DFT results

## frohbergite (iron ditelluride)
r²SCAN results
net magnetization: 0.0 μ_B/atom

## Bi2MgO4 (P2_1/c)
r2SCAN+rVV10 results
crystallographic density Dx: 7.82 g/cm³
cohesive energy: 4.42 eV per atom

## cobalt dioxide (Fd-3m)
r²SCAN results
shear modulus μ: 57 GPa
modulus of elasticity: 146 GPa

## Li2AuSc2O4Cl (R-3m)
HSE results
calculated smallest valence-to-conduction band separation at the same k-point: 3.24 eV
calculated band gap including spin-orbit coupling: 2.98 eV

## Cu3HgTeI3 (R3m)
r²SCAN results
volume: 30 Å3/atom

## Sr2GeSiAs4 (C2/c)
the study of doping limits (r2SCAN, against HSE06's band edges) results
upper limit of the Fermi level under n-type doping, measured down from the CBM: 0.17 eV

## (0001)-oriented GaAlO3 surface (R-3), slab: large
the study of adsorption in HSE06+D4 (starting from r2SCAN's structures) results
OH adsorption energy (HSE06+D4): 1.72 eV

## Li3CuO3 (P4_2/mnm)
r2SCAN+rVV10 results
calculated band gap: 1.1 eV
lab value: Li3CuO3 (phase not stated): band gap 0.88 eV (298 K, n-type)

## (111)-oriented Hf3NiPt2 surface (Cmcm), spin polarization neglected
r²SCAN results
workfunction: 4.1 eV

## Pr3Sm2Ge3 (I4cm)
r²SCAN results
volume: 28 Å3/atom

## Hf2MnCo3 (R-3m), interstitial H
r²SCAN results
binding energy (BE) of one additional H atom: -0.08 eV
partial atomic volume of a single added H atom: 2.9 Å³
change in total cell magnetisation on addition of one hydrogen atom: 0.18 μB
loss of net moment upon insertion of a single hydrogen atom: -0.18 μB

## (100)-oriented zinc silicon arsenide surface (P-4m2)
r²SCAN results
remark: may be polar
specific surface energy: 0.8 J/m²

## BaB2C2 (P4/mbm), (201) surface
r²SCAN results
specific surface energy: 0.9 J/m²

## NiP2 (Pnma)
r²SCAN results
crystallographic density Dx: 4.49 g/cm³
formation energy ΔEcp relative to the most competing phases: 62 meV/atom
cohesive energy: 4.18 eV per atom
electronic density of states at the Fermi level N(EF): 0.05 per eV per atom
lab value: NiP2 (phase not stated): density 4.7 g/cm³ (synthesised at 65 kbar)

## TlAl3V4O16 (R-3)
HSE results
calculated band gap: 3.7 eV

## Sr7Zr(BO3)6 (R-3)
r²SCAN results
volume: 13 Å3/atom

## K2AgSbS3 (P2_13)
r2SCAN+rVV10 results
volume: 28 Å3/atom

## CuMg13HfTaMo4N20 (P2_1)
r²SCAN results
bulk modulus B: 126 GPa

## BaCuSb (P6_3/mmc)
r²SCAN results
volume: 29 Å3/atom

## LaBiO4 (P2/c)
r²SCAN results
bulk modulus B: 117 GPa

## tricopper silicide (Pmmn)
r²SCAN results
remark: 31% if the elements aren't told apart
surface area fraction of the dominant form on the equilibrium crystal shape: 18 %

## Ni7Ga16CrS32 (C2/m)
r2SCAN+rVV10 results
volume: 19 Å3/atom

## LiIn7V7O28(ClO4) (P1)
r2SCANh results
enthalpy of formation: -2.0 eV per atom

## RbLi2TaSi4O12 (C2)
r²SCAN results
enthalpy of formation: -2.9 eV per atom

## CdC2O4 (P21/c)
r2SCAN+rVV10 results
crystallographic density Dx: 4.16 g/cm³
formation energy ΔEcp relative to the most competing phases: 88 meV/atom
cohesive energy: 5.33 eV per atom

## YCo4B (P6/mmm)
r²SCAN results
remark: the magnetic order is undecided
largest atomic magnetic moment: 1.92 μB
volume magnetization μ0M: 0.71 T
absolute spin polarisation at the Fermi level: 24 %
lab value: ordered moment 1.6 μB (for Co, the larger of two different cobalt moments), saturation moment per atom 0.442 μB (CeCo4B type, 4.2 K)

## Nb4Si2S8Cl3F3 (R3m)
vdW-DF3-opt2 results
crystallographic density Dx: 3.32 g/cm³
formation energy ΔEcp relative to the most competing phases: 50 meV/atom
electronic density of states at the Fermi level N(EF): 0.31 per eV per atom

## CrB-type HfAl (Cmcm)
r²SCAN results
volume: 19 Å3/atom

## CsGdO2 (P63/mmc)
r2SCAN+rVV10 results
enthalpy of formation: -2.9 eV per atom

## (11-23)-oriented thallium arsenic selenide surface (R3m)
r2SCAN+rVV10 results
specific surface energy: 0.3 J/m²

## Hf2ZnGeSi2Se (P4/nmm)
r²SCAN results
net magnetization: 0.0 μ_B/atom

## beta-KBiSe2
r²SCAN results
crystallographic density Dx: 5.51 g/cm³
formation energy ΔEcp relative to the most competing phases: -59 meV/atom
cohesive energy: 2.97 eV per atom